DFT results

formula  expt.  theory  calculated E_gap [eV]
monoclinic wolframite scandium orthoniobate  optical gap = 4.8 eV (from a fit with excitons, not a Tauc plot, at room temperature, by diffuse reflectance, on a powder)  HSE06 hybrid DFT  5.14